Simulation summary

Formula; Space group; System; Theory; Remark; Result; observed
ordered In0.4Ga0.6As; Imm2, no. 44; -; MACE-MPA-0 (machine-learned potential); -; Debye temperature ΘD from the average sound velocity 247.9 K; -
ordered Si0.5Ge0.5; P-6m2, no. 187; boron substituting for silicon (B_Si) (next to 4 Si), 1 in 16; PET-OMat-S (machine-learned potential); -; ΔE_sub 0.8 eV; -
ordered GeS0.5Se0.5; P21/m, no. 11; aluminum substituting for germanium (Al_Ge) (next to 2 S and 1 Se), 1 in 16; rVV10; -; "total spin magnetic moment of the cell 1 Bohr magnetons; largest single-site spin moment (m_max) 0.135 Bohr magnetons"; -
ordered Hf0.5Zr0.5O2; Pmmn, no. 59; (100) surface plane, 5.4 Å film; rev-vdW-DF2; -; ionization potential (IP) 5.0 eV; -
zinc metaphosphate; C2/c, no. 15; (001) surface plane, 9.5 Å film; PW91; -; ionization potential (IP) 7.1 eV; -
LiN3Si2; Cmc21, no. 36; (110) surface plane, 4.6 Å film; PBE+D3; -; calculated bandgap 3.3 eV; bulk LiN3Si2 (Cmc21): optical gap = 6.4 eV (the energy of exciton creation, at an unstated temperature, by diffuse reflectance)
half-Heusler CoSbTa; -; neutral cobalt on the tantalum site (Co_Ta), 24-atom cell, from the pure elements; DFT (PBEsol); doubtful: it includes the strain energy of another functional's geometry; defect formation energy -0.7 eV; -
ordered Sn0.25Si0.75; P-4m2, no. 115; bismuth substituting for tin (Bi_Sn), 1 in 8; TPSS; doubtful: it includes the strain energy of another functional's geometry; ΔE_sub 1.2 eV; -
c-boron nitride; -; neutral boron self-interstitial (B_i), 32-atom cell, B-rich; DFT (PBE); -; defect formation energy 11.2 eV; -
Al4C5HfZr; R3m, no. 160; neutral hafnium on the aluminum site (Hf_Al) (site 2 of 4), 33-atom cell, from the pure elements; PET-MAD-S 1.6 (machine-learned potential); -; defect formation energy -0.3 eV; -
MoReS2Se2; Cm, no. 8; nanosheet, 1 layer; PBE+D3(BJ); -; workfunction 4.3 eV; -
B2 RhY; -; -; DFT (PBEsol); -; "lattice parameter a 3.386 Å; ρ_calc 8.207 g/cm3; mean NN distance 2.932 Å; shortest interatomic contact 2.932 Å"; a = 3.41 Å (CsCl type, 298 K)
CsCl-type CoFe; -; (110) surface plane, 6.0 Å film; DFT (PBEsol); -; workfunction 4.1 eV; -
ScInAl2N4; P2/m; -; DFT-LDA; doubtful; electron effective mass 0.54 m₀; -
CNTi2; P4/mmm, no. 123; (110) surface plane, 6.4 Å film; PW91; -; DOS within ~0.2 eV of EF 0.319 states/eV per atom; -
C6Ta5Zr; P-3m1, no. 164; -; PET-MAD-S 1.6 (machine-learned potential); -; compression modulus 250 GPa; -